DFT results

Q: What does rVV10 give for CH3F2NOS [P-1] (at 2 GPa) (remark: without LO-TO splitting)?
A: The highest phonon wavenumber at q = 0 (without LO–TO splitting) is 3094 1/cm.

Task: estimate the PET-MAD-S 1.6 (machine-learned potential) result for TiNbRh6Ga4 [Cmmm].
Answer: V/N 14.1 Å³ per atom

Task: estimate the DFT (PBEsol) result for BaEu4Y4 [I4/mmm] (remark: without LO-TO splitting).
Answer: highest phonon wavenumber at q = 0 (without LO–TO splitting) 115 1/cm

Q: What does DFT (r2SCAN) give for AgGaS2 [R3m]?
A: The V/N is 19.0 Å³ per atom.
Experiment gives AgGaS2 (I-42d) a volume of 21.30 Å³/atom (diffraction).

Q: What does DFT (PBEsol) give for BaPtO3 [Cmcm]?
A: The V/N is 13.5 Å³ per atom.

Q: What does r2SCAN+rVV10 give for ScFeO3 [P4mm] (remark: doubtful)?
A: The direction-averaged hole mass mh (harmonic mean) is 3.145 m₀.

Q: What does DFT-LDA give for ScPt2Ge [Cmcm]?
A: The near-Fermi-level density of states (DOS, window half-width ≈ 0.2 eV) is 0.289 states/eV per atom.

Q: What does SG4 give for Au15AgSn4 [P4/mmm]?
A: The formation energy per atom is -0.06 eV per atom.

Task: estimate the hybrid DFT (HSE06) result for RbAgSiCl6 [P312] (at 4 GPa).
Answer: lattice constant a 6.586 Å, unit-cell parameter c 5.991 Å, density 3.203 g/cm^3, average nearest-neighbor distance 2.342 Å, minimum first-shell distance around Si 2.193 Å and longest Si bond length in the first coordination shell 2.193 Å

Task: estimate the rVV10 result for C13H12Cl2N2OZn [P-1] (remark: doubtful: the cell isn't fully relaxed).
Answer: V/N 11.1 Å³ per atom
Experiment gives it a volume of 11.85 Å³/atom (293 K, diffraction).

Task: estimate the r2SCAN+D3(BJ) result for C4H4N8 [P21/c] (external pressure of 2 GPa).
Answer: lattice constant a 7.291 Å, unit-cell parameter b 5.088 Å, unit-cell parameter c 8.960 Å, density 1.859 g/cm^3, average nearest-neighbor distance 1.185 Å and minimum first-shell distance around N 1.247 Å
In the lab, C4H4N8 (P21/c) shows a = 7.488, b = 5.266 Å (single crystal, 93 K, single-crystal X-ray diffraction, on the paper's own axes).

Task: estimate the DFT (r2SCAN) result for CuGaTeS [Cc] (ε_biax = -2% in the (001) plane).
Answer: V/N 22.2 Å³ per atom

Task: estimate the DFT (PBEsol) result for Sc2MnNi [P4/mmm] (remark: without LO-TO splitting).
Answer: highest phonon wavenumber at q = 0 (without LO–TO splitting) 232 1/cm

Task: estimate the DFT (r2SCAN) result for Mg2Zn5O7 [Imm2] (Imm2-ordered, unlike-pair fraction 48%).
Answer: V/N 11.8 Å³ per atom

Task: estimate the DFT-LDA result for In2ScN3 [P3m1] (remark: doubtful: it includes the strain energy of another functional's geometry).
Answer: formation energy per atom -0.80 eV per atom

Q: What does BEEF-vdW give for EuGe2P2 [R-3m]?
A: The net spin moment is 1.40 μB per atom.